Experiment gives Cs2O (R-3m) a smallest direct gap of 2.2 eV (powder, 4.2 K, optical absorption). Calculations on rhombohedral Cs2O [R-3m] with GGA-PBEsol yield a calculated smallest direct gap of 1.045 eV.
With rev-vdW-DF2, we obtain for trigonal ZrWS3Se [P3m1] a lattice parameter along the a axis of 3.374 Å and a lattice constant c of 12.51 Å.